Simulation summary

[r²SCAN] intermetallic Sr3Cu4Zn4 (C2/m): Sr 4d PDOS at EF (states/eV/Sr atom) = 0.69, Cu 3d PDOS at EF (states/eV/Cu atom) = 0.070, Zn 3d PDOS at EF (states/eV/Zn atom) = 0.006
[r²SCAN] Sc4ZnGaO (Cmcm): absorptive part of the interband relative permittivity at 0.5 eV = 15, absorptive part of the interband relative permittivity at 0.75 eV = 41, absorptive part of the interband relative permittivity at 1 eV = 42, absorptive part of the interband relative permittivity at 1.25 eV = 36, absorptive part of the interband relative permittivity at 1.5 eV = 23, absorptive part of the interband relative permittivity at 2 eV = 18
[r²SCAN] MgRh3B2 (magnesium rhodium boride) (P6/mmm): absorptive part of the interband relative permittivity at 3 eV = 9.0, absorptive part of the interband relative permittivity at 5 eV = 7.5
[r²SCAN] intermetallic SrCa3Ni (Pm-3m): free-carrier plasma frequency = 3.19 eV, root-mean-square Fermi velocity = 5.40 ×10⁵ m/s, product of electrical resistivity ρ and carrier mean free path λ = 26.8 ×10⁻¹⁶ Ω m², transport spin polarisation = -39 %
[r²SCAN] Sc6WSb2 (scandium tungsten antimonide) (P-62m): Sc–W nearest-neighbor distance = 2.74 angstrom, Sc–Sb nearest-neighbor distance = 2.97 angstrom
[r²SCAN] Ti2Zr4C3S3 (C2/c): average atomic basin volume of zirconium from Bader analysis = 12.4 Å³, average atomic basin volume of titanium from Bader analysis = 9.4 Å³, average atomic basin volume of carbon from Bader analysis = 14.7 Å³, average atomic basin volume of sulfur from Bader analysis = 20.8 Å³
[r²SCAN] Ti2Pd3Au6 (C2/m): real part of the dielectric constant at a wavelength of 633 nm = 11, imaginary part of the relative permittivity at 633 nm = 25
[r2SCAN+rVV10] LaSe2 (lanthanum selenide) (I4/mmm): σ_abs/V for a small spherical nanoparticle in water at λ = 400–700 nm = 19 μm²/μm³, σ_abs/V for a small spherical nanoparticle in water at λ = 700–1350 nm = 10 μm²/μm³
[r2SCAN+rVV10] Sr3PbCl8 (strontium lead chloride) (I4/mmm): average net Bader charge per Sr atom = 1.65 e, average net Bader charge per Pb atom = 1.39 e, average net Bader charge per Cl atom = -0.79 e
[r²SCAN] CrB4 (Pnnm): DOS at EF = 0.072 per eV per atom
[r2SCAN+U] Fe2BaSi2O7 (P21/c): Nv at 300 K = 5.5e+20 cm⁻³, energy separation to the next valence band of the same spin = 0.00 eV, magnitude of the VBM offset between spin channels = 0.07 eV
[r²SCAN] intermetallic HfRh4Zn2Al (P4/mmm): zz component of the Hf electric-field-gradient tensor in its principal axis system = 0.95 ×10²¹ V/m², electric field gradient asymmetry η at the hafnium nucleus = 0.00, magnitude of e²qQ/h at the Hf site = 77.3 MHz, highest-frequency Hf NQR line = 16.6 MHz, zz component of the Rh electric-field-gradient tensor in its principal axis system = -2.31 ×10²¹ V/m², electric field gradient asymmetry η at the rhodium nucleus = 0.21
[r²SCAN] Mo2GdSbO9 (C2/c): Mo–O nearest-neighbor distance = 1.74 angstrom, Sb–O nearest-neighbor distance = 1.99 angstrom, Gd–O nearest-neighbor distance = 2.34 angstrom
[r2SCAN+rVV10] Cs3Ce2PuSe6 (cesium cerium plutonium selenide) (C2/m): 5f orbital population per Pu atom (occupied states) = 5.3, occupied Pu 5f band center relative to the valence band maximum = -1.12 eV, 4p orbital population per Se atom (occupied states) = 4.8, occupied Se 4p band center relative to the valence band maximum = -2.65 eV
[r²SCAN] Sc6AgAl2 (P42/mnm): average atomic basin volume of scandium from Bader analysis = 15.6 Å³, average atomic basin volume of silver from Bader analysis = 28.6 Å³, average atomic basin volume of aluminum from Bader analysis = 35.3 Å³
[r²SCAN] Hf3SnB (hafnium tin boride) (Cmcm): real part of the dielectric constant at a wavelength of 633 nm = 5.4, imaginary part of the relative permittivity at 633 nm = 18
[r²SCAN] Gd3Cu3Sb4 (gadolinium copper antimonide) (I-43d): compression modulus = 80 GPa
[r2SCAN+U] MnSO4 (Pnma): hole effective mass along a = 2.1 m_0, mh* along b = 5.6 m_0, hole effective mass along the c axis = 8.1 m_0
[r²SCAN] La3Pd4 (Cmcm): average net Bader charge per La atom = 1.43 e, average net Bader charge per Pd atom = -1.07 e
[r2SCAN+rVV10] intermetallic CaAg2Bi2 (Cmcm): ρλ figure of merit along the worst transport axis = 24.0 ×10⁻¹⁶ Ω m²
[r²SCAN] TmIr (Pm-3m): volume = 19 Å^3/atom [expt.: volume 18.85 Å³/atom (diffraction)]
[r²SCAN] MnBiS2Cl (Pnma): average net Bader charge per Bi atom = 1.39 e, average net Bader charge per Mn atom = 1.34 e, average net Bader charge per S atom = -0.99 e, average net Bader charge per Cl atom = -0.75 e
[r²SCAN] Ba3ZnSi3 (barium zinc silicide) (Imm2) (remark: metallic, and in good metals electrons carry most of the heat): K/μ = 1.51, longitudinal sound velocity vL = 4.00 km/s, sound velocity vT (shear mode) = 2.37 km/s, average speed of sound = 2.62 km/s, Debye temperature θD = 252 K, amorphous limit of the lattice thermal conductivity = 0.51 W/(m·K)
[HSE06] Ni3AsP (P21/c): calculated band gap Eg = 0.0 eV
[r²SCAN] Pd8AlSb2 (palladium aluminum antimonide) (Immm): bare conduction-electron plasma energy Ep = 4.55 eV, lowest principal unscreened plasma frequency = 3.87 eV, plasmonic FOM (−Re ε/Im ε) at 633 nm = 0.36, solar absorptance αs (opaque) = 37 %, visible transmittance T_vis at a film thickness of 10 nm = 26 %, width of the hyperbolic frequency range = 0.00 eV
[r²SCAN] intermetallic LaAg2Ga2 (P4/nmm): average atomic basin volume of lanthanum from Bader analysis = 23.4 Å³, average atomic basin volume of silver from Bader analysis = 22.4 Å³, average atomic basin volume of gallium from Bader analysis = 18.8 Å³
[r²SCAN] SrIr2Si2 (strontium iridium silicide) (P4/nmm), Ir-193 Mossbauer data: average Mössbauer isomer shift (IS) referenced to iridium metal = 0.69 mm/s
[r²SCAN] Bi2MgPtO6 (bismuth magnesium platinum oxide) (P21/c): E_form = -1.4 eV atom⁻¹
[r²SCAN] CsKPdH2 (cesium potassium palladium hydride) (I4mm): 5p orbital population per Cs atom (occupied states) = 6.0, occupied Cs 5p band center relative to the valence band maximum = -9.18 eV, 3p orbital population per K atom (occupied states) = 6.0, occupied K 3p band center relative to the valence band maximum = -14.71 eV, 4d orbital population per Pd atom (occupied states) = 9.6, occupied Pd 4d band center relative to the valence band maximum = -1.10 eV
[r2SCAN+rVV10] PbGaCl3 (lead gallium chloride) (C2/m): zz component of the Pb electric-field-gradient tensor in its principal axis system = -2.13 ×10²¹ V/m², electric field gradient asymmetry η at the lead nucleus = 0.03, zz component of the Ga electric-field-gradient tensor in its principal axis system = -2.25 ×10²¹ V/m², electric field gradient asymmetry η at the gallium nucleus = 0.66, magnitude of e²qQ/h at the Ga site = 9.30 MHz, highest-frequency Ga NQR line = 4.98 MHz
[r2SCAN+rVV10] ordered Cs0.5Rb0.5CdSb (P-3m1): average atomic basin volume of cesium from Bader analysis = 41.6 Å³, average atomic basin volume of rubidium from Bader analysis = 30.2 Å³, average atomic basin volume of cadmium from Bader analysis = 30.2 Å³, average atomic basin volume of antimony from Bader analysis = 47.8 Å³
[r²SCAN] RbGaH3 (rubidium gallium hydride) (Imm2): 1s orbital population per H atom (occupied states) = 1.2, occupied H 1s band center relative to the valence band maximum = -2.65 eV